GaMgNi$_{2}$ [P4/mmm] / HSE06 / mean density of states in a window of roughly ±0.2 eV centred on E$_{F}$: 0.369 states/eV per atom / average Fermi velocity: 6.494 10⁵ m/s / G$_{H}$: 39.14 GPa / isotropic Young's modulus in the Voigt–Reuss–Hill (VRH) scheme: 105.7 GPa / c$_{11}$: 138.0 GPa / c$_{12}$: 111.1 GPa
B3 magnesia / PBEsol / average κ$_{L}$ at 300 K: 110.3 W/(m·K) / orientation-averaged phonon thermal conductivity at 300 K for isotopically pure material: 123.1 W/(m·K); vs lab value: MgO (Fm-3m): thermal conductivity 37 W/(m K) (ceramic, 300 K)
Hf$_{3}$S$_{4}$Se$_{2}$ [Cm] / vdW-DF-cx (remark: doubtful) / CBM effective mass: 0.54 m_0
B$_{2}$Ba$_{2}$S$_{5}$ [P1] / r²SCAN / ε$_{∞}$ (isotropic average): 3.776 / long-wavelength index of refraction (isotropic average): 1.943
half-Heusler MgNiSb [F-43m] / r2SCAN+rVV10 / volume: 18 Å³/atom
SrCdSn2P4 [I-4] / PBEsol (remark: doubtful) / hole conductivity effective mass (directional harmonic mean): 0.160 m_0
Zr2NbVW2 [C2/m] / optB86b-vdW / mean density of states in a window of roughly ±0.4 eV centred on E$_{F}$: 1.162 states/eV per atom
AgPd$_{4}$Sr [F$\bar{4}$3m] / r²SCAN / volume: 18 Å³/atom
Cd3BeS3Te [P3m1] / PBEsol / c$_{44}$: 11.74 GPa / ν$_{VRH}$: 0.437
Ba$_{2}$InZn [Fm$\bar{3}$m] / PBEsol / formation energy: -0.3 eV/atom
zinc silicon diphosphide (ZnSiP$_{2}$) [Pna2$_{1}$] / AM05 / computed direct gap E$_{g}$,dir: 1.461 eV; vs lab value: ZnSiP2 (I-42d): smallest direct gap 2.96 eV (300 K, electroreflectance)
In$_{3}$MgNi$_{2}$Rh$_{2}$ [Fmmm] / MACE-MPA-0 (machine-learned potential) / compression modulus: 124 GPa
Pt$_{6}$Si$_{4}$Zr [P$\bar{6}$m2] / HSE06 / volume: 15 Å³/atom
BeTe$_{4}$Zn$_{3}$ [P$\bar{4}$3m], (001) in-plane biaxial strain of +3% / r²SCAN / computed direct gap E$_{g}$,dir: 1.993 eV
Pd4AuSn [C2/m] / SOGGA / mean density of states in a window of roughly ±0.2 eV centred on E$_{F}$: 0.428 states/eV per atom
tetragonal rutile vanadium(IV) oxide / HSE06 (remark: doubtful: the result may have an error that comes from the set-up or the analysis; without LO-TO splitting) / highest Γ-point phonon frequency: 817 cm⁻¹; vs lab value: VO2 (low-temperature phase, P21/c): highest zone-centre phonon 710 cm⁻¹ (infrared-active, E perpendicular to a_m, infrared spectroscopy)
NdOSe$_{2}$Te [P4/nmm] / r²SCAN / formation energy: -1.6 eV/atom
AgAuBa$_{2}$La$_{2}$Se$_{2}$Te$_{4}$ [Amm2], with the lattice vectors of Ba$_{2}$Y$_{2}$AgAuSe$_{2}$Te$_{4}$ / HSE06 / computed band-gap energy: 1.3 eV
CaAlLaAg [P4mm] / PBEsol / compression modulus: 47 GPa
β-wolfram, (110) in-plane biaxial strain of +2.4% / HSE06 / mean density of states in a window of roughly ±0.2 eV centred on E$_{F}$: 0.254 states/eV per atom / elastic strain energy: 29.45 meV per atom / average in-plane normal stress (+ tensile, − compressive): 12.02 GPa
2H-aluminium phosphide, (0001) in-plane biaxial strain of +1.6% / PBEsol / volume: 21 Å³/atom
indium metal (In) [I4/mmm], +1.6% axial strain in the [110] direction / PBEsol / computed band-gap energy: 0.0 eV; vs lab value: unstrained In (I4/mmm): band gap 0 eV (a metal, no gap)
Cs$_{2}$H$_{4}$Mg [I4/mmm], +0.8% axial strain in the [100] direction / HSE06 / volume: 20 Å³/atom; vs lab value: unstrained Cs2H4Mg (Pnma): volume 23.59 Å³/atom (diffraction)
Mg$_{3}$MoP$_{4}$ [Pmn2$_{1}$], +0.5% axial strain in the [100] direction / optB86b-vdW / computed direct gap E$_{g}$,dir: 0.982 eV